DFT results

Task: estimate the PBE result for a substitutional Cl impurity at the Se site (Cl_{Se}) (site 2 of 2) in trigonal HgCd₅Se₂Te₄ in #156 (1/6 substitution).
Answer: lattice constant a 4.621 angstrom, length of lattice vector c 22.51 angstrom, mean distance between the dopant and its 4 nearest neighbours 2.934 angstrom and atomic volume change ΔΩ/Ω_0 1.450 %

Q: What does PBE give for rhombohedral Ca₂Si₃C in #155?
A: The lattice constant a is 8.369 angstrom and the length of lattice vector c is 10.68 angstrom.

When SnAu (P63/mmc) is measured, a = 4.35, c = 5.55 Å (NiAs type (B8)) and the density is 11.833 g/cm³ (287.8 K, specific gravity of alloy at this composition).
Task: estimate the PBEsol result for yuanjiangite (SnAu).
Answer: lattice constant a 4.336 angstrom, length of lattice vector c 5.538 angstrom, D_calc 11.63 g/cm^3, ⟨d_NN⟩ 2.815 angstrom and shortest interatomic distance d_min 2.769 angstrom

Task: estimate the PBEsol result for trigonal ZnCdSSe in #156.
Answer: lattice constant a 4.047 angstrom, length of lattice vector c 6.649 angstrom, D_calc 5.085 g/cm^3, ⟨d_NN⟩ 2.402 angstrom and shortest interatomic distance d_min 2.316 angstrom

Q: What does PBEsol give for Er substituting for Ti in Ti2SiGeO8 in Immm (1 in 6)?
A: The lattice constant a is 5.755 angstrom, the lattice parameter b is 6.345 angstrom, the length of lattice vector c is 6.423 angstrom, the mean distance between the dopant and its 6 nearest neighbours is 2.102 angstrom and the atomic volume change ΔΩ/Ω_0 is 2.898 %.

Q: What does rev-vdW-DF2 give for a substitutional Br impurity at the Se site (Br_{Se}) (site 2 of 3) in trigonal ordered MoS₀.₅Se₁.₅ in #156 (1/12 substitution)?
A: The lattice constant a is 3.270 angstrom, the length of lattice vector c is 12.84 angstrom, the mean distance between the dopant and its 3 nearest neighbours is 2.651 angstrom and the atomic volume change ΔΩ/Ω_0 is 0.136 %.

Q: What does PBEsol give for a substitutional Ga impurity at the Al site (Ga_{Al}) in D019 Al₃Y in #194 (1/18 substitution)?
A: The lattice constant a is 6.221 angstrom, the length of lattice vector c is 4.570 angstrom, the mean distance between the dopant and its 12 nearest neighbours is 2.993 angstrom and the atomic volume change ΔΩ/Ω_0 is -0.172 %.

Measurements on Ti2BaAs2O (P4/mmm) find a = 4.046, c = 7.272 Å (powder).
Task: estimate the PBEsol result for tetragonal Ti₂BaAs₂O in #123.
Answer: lattice constant a 4.013 angstrom and length of lattice vector c 7.241 angstrom

Q: What does PBEsol give for tetragonal In₄ZnCdO₈ in #119?
A: The lattice constant a is 6.400 angstrom and the length of lattice vector c is 9.049 angstrom.

Task: estimate the PBE result for PbSi2Ge3 in F222.
Answer: lattice constant a 5.819 angstrom, lattice parameter b 5.820 angstrom, length of lattice vector c 17.90 angstrom, D_calc 5.273 g/cm^3, ⟨d_NN⟩ 2.502 angstrom and avg. distance from Pb to its 4 NNs 2.708 angstrom

Task: estimate the PBEsol result for a substitutional Pd impurity at the Rh site (Pd_{Rh}) in tetragonal Al₂RhRu in #123 (1/8 substitution).
Answer: lattice constant a 4.193 angstrom, length of lattice vector c 2.994 angstrom, mean distance between the dopant and its 8 nearest neighbours 2.609 angstrom and atomic volume change ΔΩ/Ω_0 0.292 %

Task: estimate the r2SCAN result for Cd substituting for In in InI in C2/c (1 in 14).
Answer: lattice constant a 4.941 angstrom, lattice parameter b 12.83 angstrom, length of lattice vector c 4.668 angstrom, mean distance between the dopant and its 7 nearest neighbours 3.295 angstrom and atomic volume change ΔΩ/Ω_0 -2.433 %

Task: estimate the PBE result for orthorhombic Ni₂Ti₂GeSi in #31.
Answer: lattice constant a 3.707 angstrom, lattice parameter b 6.222 angstrom, length of lattice vector c 7.096 angstrom, D_calc 6.369 g/cm^3, ⟨d_NN⟩ 2.422 angstrom and shortest interatomic distance d_min 2.323 angstrom

Task: estimate the LDA result for orthorhombic ScYN₂ in #59.
Answer: lattice constant a 3.266 angstrom, lattice parameter b 4.659 angstrom, length of lattice vector c 6.559 angstrom, D_calc 5.386 g/cm^3, ⟨d_NN⟩ 2.268 angstrom and avg. distance from Y to its 6 NNs 2.361 angstrom

Q: What does PBEsol give for Ni3RuPt2 in C2/m?
A: The lattice constant a is 4.596 angstrom, the lattice parameter b is 7.959 angstrom, the length of lattice vector c is 4.422 angstrom and the interaxial angle β in the conventional cell is 110.3 deg.

Task: estimate the PBE+D3(BJ) result for monoclinic Sn₂GeSe₆ in #12.
Answer: lattice constant a 13.54 angstrom, lattice parameter b 3.770 angstrom and length of lattice vector c 8.842 angstrom